| crystal | symmetry | case | theory | result | measured |
|---|---|---|---|---|---|
| Ti2Ga | #194 | +2% [11-20] uniaxial strain | PW91 | N(E) within ~0.2 eV of E_F 1.222 states/eV per atom | - |
| palladosilicide (dipalladium silicide) | - | -2.4% [1-100] uniaxial strain | DFT (PBEsol) | volume per atom 13.9 Å³/atom | unstrained Pd2Si (P-62m): volume = 13.94 Å³/atom (diffraction) |
| AuMnSb | I-4m2 | - | AM05 | N(E) within ~0.4 eV of E_F 0.264 states/eV per atom; largest local magnetic moment (spin contribution) 4.222 Bohr magnetons | AuMnSb (F-43m): ordered moment = 4.2 μB (for Mn) |
| In4P2AsSb | #160 | +0.8% biaxial strain parallel to (0001) | DFT (PBE) | lattice parameter a 4.405 angstrom; lattice constant c 42.81 angstrom; mass per unit volume 4.972 g/cm³; ⟨d_NN⟩ 2.641 angstrom; d_min(Sb–first shell) 2.784 angstrom; largest Sb–ligand distance in the first coordination shell 2.866 angstrom | - |